{"formula": "trigonal Au₃Ba₄Ra₂Sb₃", "sg": "#164", "xc": "r2SCAN+rVV10", "mean atomic volume [Å³/atom]": 35.4}
{"formula": "rhombohedral Ga₆Se", "sg": "#166", "xc": "r²SCAN", "mean atomic volume [Å³/atom]": 23.7}
{"formula": "Fe2Pt5Al", "sg": "P4/mmm", "xc": "r²SCAN", "mean atomic volume [Å³/atom]": 14.4}
{"formula": "monoclinic Ga₂MnSrO₆", "sg": "#14", "xc": "r2SCAN+U", "mean atomic volume [Å³/atom]": 11.0}
{"formula": "rhombohedral Al₃Ni₄Sc", "sg": "#166", "xc": "r²SCAN", "mean atomic volume [Å³/atom]": 12.7}
{"formula": "orthorhombic BeFeY", "sg": "#62", "xc": "r²SCAN", "mean atomic volume [Å³/atom]": 17.2}
{"formula": "Ni3Ga2Sb4", "sg": "P21/m", "xc": "r2SCAN+rVV10", "mean atomic volume [Å³/atom]": 18.6}
{"formula": "orthorhombic NbP₂Se₇", "sg": "#64", "xc": "r2SCAN+rVV10", "mean atomic volume [Å³/atom]": 26.0}
{"formula": "orthorhombic FeS (iron(II) sulfide)", "sg": "#69", "xc": "r²SCAN", "mean atomic volume [Å³/atom]": 18.9, "measured": "FeS (P-62c): volume 15.10 Å³/atom (diffraction)"}
{"formula": "monoclinic PrH₃ (praseodymium trihydride)", "sg": "#12", "xc": "PBEsol", "mean atomic volume [Å³/atom]": 10.1}
{"formula": "rhombohedral AlCoO₃", "sg": "#161", "xc": "r2SCAN+U", "mean atomic volume [Å³/atom]": 8.5}
{"formula": "orthorhombic Fe₄ZnSiO₈", "sg": "#44", "xc": "r2SCAN+U", "mean atomic volume [Å³/atom]": 10.4}
{"formula": "trigonal Fe₆TaZr₂", "sg": "#164", "xc": "r²SCAN", "mean atomic volume [Å³/atom]": 14.4}
{"formula": "orthorhombic CrSiO₃", "sg": "#69", "xc": "r2SCAN+U", "mean atomic volume [Å³/atom]": 12.7}
{"formula": "RuIrO5", "sg": "P21/c", "xc": "r2SCAN+rVV10", "mean atomic volume [Å³/atom]": 10.5}
{"formula": "trigonal Bi₂Ge₂Se₅", "sg": "#164", "xc": "r2SCAN+D4", "mean atomic volume [Å³/atom]": 26.7}
{"formula": "orthorhombic TiAlScO₅", "sg": "#62", "xc": "r²SCAN", "mean atomic volume [Å³/atom]": 11.4}
{"formula": "tetragonal Mn₂GeTe₄", "sg": "#115", "xc": "r2SCAN+rVV10", "mean atomic volume [Å³/atom]": 30.2}
{"formula": "monoclinic FeSrN₂", "sg": "#14", "xc": "r²SCAN", "mean atomic volume [Å³/atom]": 14.4}
{"formula": "Fe2VGa", "sg": "Fm-3m", "xc": "r²SCAN", "mean atomic volume [Å³/atom]": 12.2}
{"formula": "rhombohedral Fe₂Zn₇O₁₀", "sg": "#160", "xc": "r2SCAN+U", "mean atomic volume [Å³/atom]": 11.5}
{"formula": "trigonal Zr₅O₃", "sg": "#165", "xc": "r²SCAN", "mean atomic volume [Å³/atom]": 14.9}
{"formula": "triclinic SiSO₄", "sg": "#1", "xc": "r2SCAN+rVV10", "mean atomic volume [Å³/atom]": 12.5}
{"formula": "Mo5P3", "sg": "I4/mcm", "xc": "r2SCAN+rVV10", "mean atomic volume [Å³/atom]": 13.8}